compound; symmetry; system; functional; remark; highest phonon wavenumber at q = 0 (without LO–TO splitting) [cm⁻¹]; lab value
SrCdOsO4; No. 107; -; MACE-MPA-0 (machine-learned potential); without LO-TO splitting; 768; -
molybdenum ditelluride; -; 2D form; PET-OMat-S (machine-learned potential); without LO-TO splitting; 291; -
Ge2ZrSnO6; No. 225; -; PBE; without LO-TO splitting; 841; -
Fe2CoPt; No. 47; -; PET-OMat-S (machine-learned potential); "doubtful: it relaxed to a cell whose proportions differ from the given one's by over 8%; without LO-TO splitting"; 231; -
LaRhSi3; No. 107; shear strain of +3.6% between the [100] and [001] directions; PET-MAD-S 1.6 (machine-learned potential); without LO-TO splitting; 341; -
SrPbHf2O6; I-42m; -; SevenNet-l3i5 (machine-learned potential); without LO-TO splitting; 776; -
Pb2HfSnO6; No. 99; -; MACE-MPA-0 (machine-learned potential); without LO-TO splitting; 710; -
frankdicksonite (barium fluoride); -; biaxially strained by -3% in the (110) plane; PBE; without LO-TO splitting; 259; unstrained BaF2 (fluorite, Fm-3m): highest zone-centre phonon 240.9 cm⁻¹ (single crystal, 300 K, Raman spectroscopy)
beta-cristobalite silicon dioxide; No. 227; -2.4% uniaxial deformation along [111]; non-SCC DFTB (tight binding); without LO-TO splitting; 1304; unstrained SiO2 (P42/mnm): highest zone-centre phonon 966.2 cm⁻¹ (Raman)
wurtzite copper(I) hydride; -; biaxially strained by -2% in the (10-10) plane; PBEsol; without LO-TO splitting; 1209; -
Li2CdSnSi2; No. 160; -; MACE-MPA-0 (machine-learned potential); without LO-TO splitting; 337; -
titanium orthosilicate; No. 216; 3 GPa; PBEsol; without LO-TO splitting; 1110; -